Computed values

GGA-PBE gives Ga$_{2}$AlNP$_{2}$ [Imm2, No. 44] a formation energy of -0.44 eV/atom. r²SCAN predicts that RbCa$_{4}$AsO$_{3}$ [P$\bar{6}$m2, No. 187] (uniaxially strained by +0.8% along [0001]) has an energy relative to the unstrained cell of 0.216 meV/atom and a uniaxial stress, positive in tension of 0.382 GPa. MACE-MPA-0+D3(BJ) (machine-learned potential) predicts that the aluminum indium gallium oxide AlIn$_{2}$GaO$_{6}$ [R3, No. 146] (remark: without LO-TO splitting) has a highest zone-center phonon of 650 cm-1. GGA-PBE predicts that BaH2 [P63/mmc] has a formation energy of -0.49 eV/atom. In the lab, BaH2 (Pnma) shows a formation enthalpy of -178.7 kJ/mol (298 K, standard enthalpy quoted from the National Bureau of Standards tables).